Co-Pt-Ni compound CoPt₃Ni₂ (P2/m)
functional: DFT (PBEsol)
density: 16.38 g/cm3
average nearest-neighbour interatomic distance: 2.601 Å
lattice constant a: 7.693 Å
b lattice parameter: 2.671 Å
c: 8.011 Å
angle β between the conventional lattice vectors a and c: 110.3 °

zincblende CdS (F4̄3m)
functional: DFT (PBEsol)
remark: doubtful
average ε∞: 6.582
experiment: electronic permittivity = 5.27 (zincblende)

TlPbI₃ (thallium lead iodide) (Cmcm)
functional: DFT (r2SCAN)
remark: without LO-TO splitting
highest Γ-point phonon frequency: 104 cm-1

BiSbSTe₂ (R3m), biaxial ε∥ = -1%, (0001) plane
functional: PBE+D3(BJ)
lowest zone-centre optic mode frequency (negative when imaginary): 47.50 cm-1

Ga₂AlB₃Sb₆ (P3m1)
functional: PBE+D3(BJ)
density: 6.259 g/cm3
average nearest-neighbour interatomic distance: 2.366 Å
lattice constant a: 3.728 Å
c: 20.49 Å
average distance from the Sb site to the atoms in its nearest-neighbour shell: 2.633 Å

rhombohedral BaTiO3 (R3m), -1.6% biaxial strain in the (0001) plane
functional: hybrid DFT (HSE06)
theoretical Eg^dir: 4.298 eV
experiment: unstrained BaTiO3 (P4mm): smallest direct gap = 3.05 eV (298 K, optical absorption)

NiO₈I₂, sheet
functional: HSEsol
net magnetization: 0.18 Bohr magnetons per atom

Ba3ZnP2S (P4/mmm)
functional: MACE-MPA-0 (machine-learned potential)
mean atomic volume: 33.8 Å³/atom

hexagonal ZnTe (P6₃mc)
functional: RPBE+U
lowest zone-centre optic mode frequency (negative when imaginary): 40.42 cm-1
average ε∞: 7.941
experiment: ZnTe (F-43m): electronic permittivity = 7.28 (300 K)

YTaO₄ (yttrium tantalum oxide) (Cmmm)
functional: WC
mean atomic volume: 13.1 Å³/atom
experiment: YTaO4 (P2/c): volume = 12.22 Å³/atom (diffraction)

ZrNbSi₂ (zirconium niobium silicide) (Pmc2₁)
functional: DFT (PBEsol)
mean atomic volume: 16.2 Å³/atom

HgZn2Sn3P6 (P-4m2), +1.5% biaxial strain in the (001) plane
functional: PET-OMat-S (machine-learned potential)
mean atomic volume: 24.6 Å³/atom

TaNbN2 (P2/m), at 3 GPa
functional: DFT-LDA
electronic density of states near the Fermi level (within about 0.4 eV): 0.416 states/eV per atom

InAs (indium arsenide) (Pa3̄)
functional: PET-OMat-S+D3(BJ) (machine-learned potential)
empirically predicted hardness HV: 3.755 GPa
longitudinal wave speed cL in a polycrystal: 3.778 km/s
aggregate shear-wave velocity VS: 2.019 km/s
ΘD (elastic): 227.2 K
experiment: InAs (F-43m): longitudinal speed of sound = 4.28 km/s, transverse speed of sound = 2.35 km/s, Debye temperature = 249 K (bulk value); InAs (sphalerite, F-43m): Vickers hardness = 3.3 GPa

W₄Se₇Te (Cm)
functional: GFN1-xTB (tight binding)
theoretical electronic band gap: 1.03 eV

YInV₂O₈ (yttrium indium vanadium oxide) (I4̄)
functional: DFT (PBEsol)
ΔHf: -2.58 eV/atom

hexagonal WN (P6̄m2), ε_biax = -1.5% in the (112̄0) plane, all other strains zero
functional: revPBE
electronic density of states near the Fermi level (within about 0.2 eV): 0.502 states/eV per atom
average Fermi velocity: 7.117 10⁵ m/s
strain energy Es: 13.56 meV/atom
avg. in-plane stress (+ = tension): -14.50 GPa

MoWO₅ (molybdenum tungsten oxide) (Amm2), with the lattice vectors of HfWO₅
functional: DFT-LDA
average nearest-neighbour interatomic distance: 1.925 Å
avg. NN distance at the Mo site (6 neighbors): 2.002 Å

Sn4S5Se3 (R3m)
functional: PET-OMAD-S (machine-learned potential)
mean atomic volume: 24.1 Å³/atom

Ca-Mg-Co compound CaMg₉Co₂ (P6/mmm), +0.8% axial strain in the [11̄00] direction
functional: DFT (PBEsol)
avg. transverse strain εT: -0.306 %

Co₄HfNbSi₄ (cobalt hafnium niobium silicide) (Cmmm), biaxial ε∥ = +2.4%, (010) plane
functional: DFT (r2SCAN)
electronic density of states near the Fermi level (within about 0.2 eV): 0.518 states/eV per atom
strain energy Es: 17.75 meV/atom
avg. in-plane stress (+ = tension): 8.355 GPa

Bi2Te (P4/nmm)
functional: PBE+D3(BJ)
lattice constant a: 3.904 Å
c: 11.81 Å
density: 10.07 g/cm3
average nearest-neighbour interatomic distance: 3.227 Å
minimum first-shell distance around Te: 3.188 Å
d_max from Te to its first coordination shell: 3.188 Å

Ba2LaSbO6 (C2/m)
functional: DFT (PBEsol)
theoretical Eg^dir: 4.000 eV

Ta₂O₅ (tantalum oxide) (Pmm2), ε_biax = +1.6% in the (001) plane, all other strains zero
functional: SevenNet-l3i5 (machine-learned potential)
remark: doubtful
strain energy Es: 10.25 meV/atom
avg. in-plane stress (+ = tension): 7.706 GPa